TiRhCuAl (P4mm) by MACE-MPA-0 (machine-learned potential) => shear modulus (Hill average) 45.06 GPa, Young's modulus (Hill average) 123.1 GPa, elastic constant C11 201.3 GPa, elastic constant C12 124.0 GPa, elastic constant C13 144.2 GPa, elastic constant C33 157.3 GPa
argutite (GeO$_{2}$), at 8 GPa by PET-OMAD-S (machine-learned potential) => shear modulus (Hill average) 106.2 GPa, Young's modulus (Hill average) 280.9 GPa, elastic constant C11 294.5 GPa, elastic constant C12 261.1 GPa, elastic constant C13 184.5 GPa, elastic constant C33 572.9 GPa [lab value: GeO2 (P42/mnm) at ambient pressure: C11 = 337.2 GPa (single crystal, ultrasonics), C12 = 188.2 GPa (single crystal, ultrasonics), C13 = 187.4 GPa (single crystal, ultrasonics), C33 = 599.4 GPa (single crystal, ultrasonics); GeO2 (tetragonal, P42/mnm) at ambient pressure: shear modulus = 150 GPa (isotropic average), Young's modulus = 378 GPa (isotropic average)]
cubic ordered Cs$_{0.75}$K$_{0.25}$F (Pm$\bar{3}$m) by DFT-PBEsol => shear modulus (Hill average) 11.85 GPa, Young's modulus (Hill average) 31.00 GPa, highest zone-centre vibration of the computed cell 161.8 cm⁻¹, Poisson's ratio (Hill average) 0.308, longitudinal speed of sound in a polycrystal 3.162 km/s, transverse speed of sound in a polycrystal 1.665 km/s
half-Heusler MgNiSb by PET-OMAD-S (machine-learned potential) => shear modulus (Hill average) 47.73 GPa, Young's modulus (Hill average) 121.3 GPa, elastic constant C11 153.3 GPa, elastic constant C12 55.78 GPa, elastic constant C44 47.07 GPa, Poisson's ratio (Hill average) 0.271